crystal  space group  system  theory  remark  result  experimental value
ordered MoS$_{1.5}$Se$_{0.5}$  P3m1  -  PBE+D3(BJ)  -  elastic stiffness constant C$_{33}$ 66.27 GPa; elastic stiffness constant C$_{44}$ 21.56 GPa; Hill-averaged Poisson ratio 0.205  -
NiCo$_{2}$Si$_{6}$  I4/mmm  -  optB88-vdW  -  lowest ω$_{opt}$(Γ) (< 0 if imaginary) 130.5 cm-1  -
ilmenite-type ZnSnO3  R-3  -  PBEsol  -  volumetric mass density 6.776 g/cm^3; mean nearest-neighbour (NN) spacing 2.031 Å; a-axis length 5.302 Å; average nearest-neighbor distance at the 6-coordinate Zn site 2.153 Å  a = 5.284, c = 14.091 Å (powder, X-ray diffraction)
Ga$_{2}$CuAgSe$_{4}$  I$\bar{4}$  -  GLLB-SC  -  calculated bandgap 0.97 eV  -
AlCuO$_{2}$  P4mm  -  AM05  doubtful  lowest ω$_{opt}$(Γ) (< 0 if imaginary) -324.6 cm-1  -
ordered Hf$_{0.5}$Zr$_{0.5}$WSi$_{2}$  Pm  -  PET-OMat-S (machine-learned potential)  -  lowest ω$_{opt}$(Γ) (< 0 if imaginary) 80.26 cm-1  -
Ni$_{3}$Pd$_{3}$FeMn  Pmmm  -  r2SCAN+rVV10  doubtful: it includes the strain energy of another functional's geometry  enthalpy of formation -0.21 eV/atom  -
MgCrO4  Cmcm  -  PBEsol  -  a-axis length 5.474 Å; unit-cell parameter b 8.330 Å; c 6.361 Å; volumetric mass density 3.212 g/cm^3; mean nearest-neighbour (NN) spacing 1.713 Å  a = 5.497, b = 8.368, c = 6.147 Å (diffraction, on the paper's own axes)
CoFeLi$_{2}$P$_{2}$  P$\bar{4}$m2  +0.5% biaxial strain in the (001) plane  PBE  -  energy relative to the unstrained structure 0.358 meV atom⁻¹; mean biaxial stress (tension positive) 1.181 GPa  -
18R-ZnS  -  +1% uniaxial strain along [0001]  WC  -  average electron effective mass 0.17 m_e  unstrained ZnS (phase not stated): electron mass 0.28 m_e (at Γ)
TiMg$_{4}$SiO$_{8}$  P3m1  -  PBEsol  -  volume per atom 10.9 Å^3/atom  -
SnSi3O8  Cmmm  +2.4% uniaxial strain along [100]  SCAN  -  volume per atom 8.9 Å^3/atom  -
ordered Cs$_{0.25}$Rb$_{0.75}$I$_{0.5}$Br$_{0.5}$  I4/mmm  -  LDA  without LO-TO splitting  highest optical phonon frequency at Γ 112 cm-1  -
Sn9Ge3O16  C222  on the lattice of Sn9Pb3O16  SCAN  -  average electron effective mass 0.36 m_e  -
NiTi$_{7}$Si$_{8}$  Cm  +1.6% biaxial strain in the (100) plane, other dimensions held  PBEsol  -  mean nearest-neighbour (NN) spacing 2.470 Å; minimum distance from Si to its nearest neighbors 2.397 Å; longest Si bond length in the first coordination shell 2.874 Å  -
KI  Pm-3m  -  PBEsol  without LO-TO splitting  highest optical phonon frequency at Γ 75 cm-1  KI (Fm-3m): highest zone-centre phonon 101 cm⁻¹ (film, far-infrared transmission)
PbO  Pmn2$_{1}$  +1.6% biaxial strain in the (010) plane  rev-vdW-DF2  -  volume per atom 19.5 Å^3/atom  unstrained PbO (P4/nmm): volume 19.83 Å³/atom (295 K, diffraction)
Si-III  -  -  vdW-DF-C09  -  volume per atom 18.6 Å^3/atom  volume 18.26 Å³/atom (diffraction)
PbSr3F8  C2/m  -  PBE+D3  -  average electron effective mass 0.78 m_e  -
In  Im$\bar{3}$m  -  r2SCAN+D3(BJ)  -  volume per atom 26.0 Å^3/atom  In (I4/mmm): volume 25.49 Å³/atom (diffraction)
WTaS$_{4}$  -  free-standing 2D crystal, +3.6% biaxial strain in its plane  r2SCAN  -  lowest ω$_{opt}$(Γ) (< 0 if imaginary) 112.5 cm-1  -
MgAgSb  F-43m  +2.4% biaxial strain in the (001) plane  MACE-MPA-0 (machine-learned potential)  -  lowest ω$_{opt}$(Γ) (< 0 if imaginary) 100.0 cm-1  -
Ni$_{2}$Nd$_{3}$SrO$_{8}$  Amm2  -  PBE+U  -  enthalpy of formation -2.83 eV/atom  -
Zr2CN  P4/mmm  +1.5% uniaxial strain along [001]  PBEsol  -  a-axis length 3.255 Å; c 4.680 Å; volumetric mass density 6.980 g/cm^3; mean nearest-neighbour (NN) spacing 2.302 Å; minimum distance from C to its nearest neighbors 2.302 Å; longest C bond length in the first coordination shell 2.340 Å  -
Pb$_{4}$CsAs$_{3}$  P4/mmm  -  r2SCAN  -  D(E) averaged from about 0.2 eV below to about 0.2 eV above E$_{F}$ 0.269 states/eV per atom  -
NbTaSi2  P4/mmm  -  r2SCAN+rVV10  -  D(E) averaged from about 0.2 eV below to about 0.2 eV above E$_{F}$ 0.582 states/eV per atom; average band velocity magnitude at E$_{F}$ 5.983 10⁵ m/s  -
ordered GeSe$_{0.8}$Te$_{0.2}$  C2/m  at 0.5 GPa  PBEsol  -  volume per atom 22.2 Å^3/atom  -
W$_{6}$Ta  I4/mmm  +0.75% biaxial strain in the (001) plane  PBE  -  ε$_{zz}$ (z normal to the (001) plane) -0.564 %  -
Nb$_{2}$BiSbS$_{4}$  P$\bar{3}$m1  -1% biaxial strain in the (0001) plane  LDA  -  D(E) averaged from about 0.2 eV below to about 0.2 eV above E$_{F}$ 0.259 states/eV per atom  -
RuCu2Al  Fm-3m  -  PBEsol  -  volume per atom 12.6 Å^3/atom  -
TiGe$_{2}$O$_{6}$  C2  -2% biaxial strain in the (010) plane  PBE  -  average electron effective mass 1.33 m_e  -
CeSrO$_{3}$  P3m1  -  SevenNet-0 (machine-learned potential)  -  enthalpy of formation -3.15 eV/atom  CeSrO3 (Pnma): formation enthalpy -1687 kJ/mol (298.15 K, solution calorimetry in HCl + KI)